DFT results

| Compound | Space group | Case | Method | Remark | Result | measured |
|---|---|---|---|---|---|---|
| Mg9Ni6Ga4O21 | P-1 | - | r2SCAN+U | - | density 5.15 g/cm^3; signed distance to the hull of all other phases (positive above) 51 meV/atom | - |
| Y₄O₄TeF₂ | #139 | interstitial hydrogen atom | r2SCAN, against HSE06's band edges | - | donor transition level below the conduction band minimum 1.17 eV; acceptor transition level relative to the valence band maximum 0.50 eV; distance of the deepest charge transition level from the closer band edge 0.50 eV; formation energy of interstitial H⁺ with the Fermi level at the valence band maximum 1.34 eV | - |
| Ca2GaSbO6 | P21/c | interstitial H | the study of a defect in DD-RSH-CAM (with r2SCAN+rVV10's lattice and size correction) | - | DD-RSH-CAM formation energy of H_i⁺ at the VBM referenced to H₂ gas -2.92 eV | - |
| Mo₃(OH)I₅ (100) | #15 | - | r2SCAN | may be polar | surface formation energy 0.4 J/m2 | - |
| CoSi₄ | #164 | - | r2SCAN | - | theoretical E_gap 0.0 eV | - |
| TlBi₅B₁₀O₂₄ | #7 | - | DD-RSH-CAM | - | theoretical fundamental gap at the DD-RSH-CAM level 4.75 eV | - |
| Lu₂SCl₄ | #15 | - | r2SCAN | - | K0 14 GPa | - |
| ZnTe | #216 | - | r2SCAN+rVV10 | - | ΔHf -0.5 eV atom⁻¹ | formation enthalpy -119.2 kJ/mol (experimental value from handbooks) |
| Rh₄CuIn₅ (310) | #83 | - | r2SCAN+rVV10 | - | surface formation energy 1.3 J/m2 | - |
| Cd₂RuCl₆ | #12 | - | HSE06 | - | theoretical smallest direct band-gap energy Eg,dir 3.16 eV | - |
| Co12Ni17 | I-43m | - | r2SCAN | - | ΔHf 0.1 eV atom⁻¹ | - |
| PbCoMnF₆ (21̄1̄2) | #149 | - | r2SCAN | - | ionization potential 5.1 eV | - |
| CaAlBO₄ | #82 | - | r2SCAN | - | cell volume per atom 12 Å^3/atom | CaAlBO4 (Ccc2): volume 12.89 Å³/atom (diffraction) |
| Lu₈O₁₁ (111̄) | #1 | - | r2SCAN | - | surface formation energy 1.1 J/m2 | - |
| La6Cu7Sb8 | R3 | elements: metals | r2SCAN | - | lowest antisite pair formation energy 1.58 eV | - |
| PbCu8Si3Se12 | P1 | - | r2SCANh | - | magnetic moment per atom 0.0 μB per atom | - |